Calculated properties

We ran r2SCAN+rVV10 on orthorhombic Au₂I₃Li in C222₁, No. 20 and found that its atomic volume is 32.2 Å³ per atom. We ran r2SCAN+rVV10 on monoclinic vanadium dioxyfluoride in Cc, No. 9 and found that its atomic volume is 11.6 Å³ per atom. We ran r2SCAN on Ti2NiCu in Pmm2 and found that its atomic volume is 13.7 Å³ per atom. We ran r2SCAN on rhombohedral sodium lanthanum titanate in R3, No. 146 and found that its atomic volume is 11.6 Å³ per atom. When monoclinic Nd₂O₉Ti₃ in C2/m, No. 12 is calculated with r2SCAN, the atomic volume is 12.3 Å³ per atom. In the lab, CrN (Fm-3m) shows a volume of 8.92 Å³/atom (diffraction). We ran r2SCAN on rock-salt CrN in Fm-3m and found that its atomic volume is 8.9 Å³ per atom. When cubic Au₂ZnZr in Fm-3m, No. 225 is calculated with PBEsol, the atomic volume is 17.4 Å³ per atom. When monoclinic IrReSi₂ in P2₁, No. 4 is calculated with r2SCAN, the atomic volume is 13.7 Å³ per atom. When Co2UO6 in P-31m is calculated with r2SCAN, the atomic volume is 10.3 Å³ per atom. We ran r2SCAN on monoclinic IrMnS₄ in P2₁/c, No. 14 and found that its atomic volume is 14.2 Å³ per atom. We ran r2SCAN on orthorhombic CuSnTh in Imm2, No. 44 and found that its atomic volume is 23.9 Å³ per atom. We ran r2SCAN+rVV10 on BaSiO3 in Cmc21 and found that its atomic volume is 15.8 Å³ per atom. When tetragonal B₂Co₂La in I4/mmm, No. 139 is calculated with r2SCAN, the atomic volume is 13.2 Å³ per atom. We ran r2SCAN+rVV10 on hexagonal CuPRa in P6₃/mmc, No. 194 and found that its atomic volume is 24.4 Å³ per atom. We ran r2SCAN on rhombohedral BiNS₂Ti₂ in R-3m, No. 166 and found that its atomic volume is 16.9 Å³ per atom. Experiment gives Cs2GeO3 (P21/c) a volume of 22.51 Å³/atom (diffraction). We ran r2SCAN+rVV10 on orthorhombic cesium metagermanate in Cmce, No. 64 and found that its atomic volume is 21.1 Å³ per atom.